Task: estimate the PBE result for tungsten(VI) oxide (WO3) (Pbca) ([001] axis strained uniaxially by -1%).
Answer: V/N 14.3 Å3/atom
As measured, unstrained WO3 (P21/c) has a volume of 13.24 Å³/atom (diffraction).

Task: estimate the PBEsol result for zinc-blende mercury selenide.
Answer: V/N 29.0 Å3/atom
As measured, HgSe (F-43m) has a volume of 27.98 Å³/atom (diffraction).

Task: estimate the PBE result for B2 NiMn.
Answer: V/N 12.4 Å3/atom
Measurements on NiMn (Pm-3m) find a volume of 13.23 Å³/atom (diffraction).

Q: What does MACE-MPA-0 (machine-learned potential) give for TiSiC2 (P63mc)?
A: The V/N is 11.9 Å3/atom.

Q: What does PW91 give for MoAg (Cmmm) (remark: doubtful: it relaxed to a cell whose proportions differ from the given one's by over 8%)?
A: The V/N is 16.5 Å3/atom.

Q: What does PBE give for Ta3VO10 (Pm) ([100] axis strained uniaxially by -2%)?
A: The V/N is 13.6 Å3/atom.

Task: estimate the AM05 result for wurtzite GaN (P63mc).
Answer: V/N 11.5 Å3/atom
When it is measured, the volume is 11.52 Å³/atom (diffraction).

Q: What does LDA give for InBiS2 (P3m1) (external pressure of 3 GPa) (remark: doubtful)?
A: The V/N is 27.5 Å3/atom.

Task: estimate the PBE+U result for Eu3FeZn5 (R-3).
Answer: V/N 22.7 Å3/atom

Task: estimate the PBEsol result for 10H-ZnS (P63mc) (-1.6% biaxial strain in the (10-10) plane).
Answer: V/N 18.9 Å3/atom
As measured, unstrained ZnS (10-layer polytype, P63mc) has a volume of 19.76 Å³/atom (diffraction).

Q: What does PET-OMat-S (machine-learned potential) give for ordered Ge1.5Si1.5N4 (Pm) ([100] axis strained uniaxially by +1%)?
A: The V/N is 11.7 Å3/atom.

Task: estimate the PBE result for Cd4STe3 (Pm).
Answer: V/N 32.0 Å3/atom

Q: What does PBE give for WMoO6 (Cmm2) (-1% uniaxial strain along [100])?
A: The V/N is 14.4 Å3/atom.

Task: estimate the PET-OMAD-S (machine-learned potential) result for ordered Ta0.5Nb0.5Al5 (P312).
Answer: V/N 15.9 Å3/atom

Q: What does PBEsol give for scandium aluminate (ScAlO3) (Cm) (-0.75% (100) biaxial strain)?
A: The V/N is 11.0 Å3/atom.
Experimentally, unstrained ScAlO3 (Pnma) has a volume of 9.30 Å³/atom (diffraction).

Q: What does PBE+D3(BJ) give for Mg3S2Se (P-3m1)?
A: The V/N is 18.0 Å3/atom.